First-principles data

1. BaIrPtO6 [P312, no. 149], -0.5% biaxial strain in the (0001) plane: DFT (LDA) computed VBM–CBM gap 0.00 eV
2. C14H14Cl2N2OZn [P-1, no. 2]: GW (G0W0 from PBEsol) computed VBM–CBM gap 3.82 eV
3. C40 VSi2 [P6222], +1% biaxial strain in the (11-20) plane, other dimensions held: DFT (LDA) computed VBM–CBM gap 0.00 eV; vs measured: unstrained VSi2 (P6222): band gap = 0 eV (a metal, no gap)
4. SrCa2In2As4 [P1, no. 1], P1 order: DFT-HSE06 computed VBM–CBM gap 0.88 eV
5. Bi2WO6 [C2/m, no. 12], -3% uniaxial strain along [010]: B1WC computed VBM–CBM gap 3.10 eV
6. Ti2N2S [Cmc2_1, no. 36], +2% uniaxial strain along [001], other dimensions held: evGW0@PBEsol (remark: doubtful: the step to a band edge, which was taken from another method's bands, may not hold here) computed VBM–CBM gap 3.03 eV
7. CdGeO3 [R-3c, no. 167]: DFT (LDA) computed VBM–CBM gap 1.07 eV
8. Ca4Bi2O [I4/mmm, no. 139], +2.4% shear strain between [001] and [100]: DD-r2SCANH computed VBM–CBM gap 1.58 eV
9. Co2Ag3Al3 [P4/mmm, no. 123], at 7.5 GPa: HSEsol computed VBM–CBM gap 0.00 eV
10. PtSn4 [Ccce, no. 68], +1% uniaxial strain along [100]: HSE12 computed VBM–CBM gap 0.00 eV; vs measured: unstrained PtSn4 (orthorhombic PtSn4 type, Ccce): band gap = 0 eV (metallic, no gap)
11. USn [Pm-3m]: optB86b-vdW computed VBM–CBM gap 0.00 eV
12. SnSe [P2_1/m, no. 11], -3% uniaxial strain along [100]: DFT-HSE06 computed VBM–CBM gap 0.69 eV; vs measured: unstrained SnSe (orthorhombic distorted rocksalt): band gap = 0.9 eV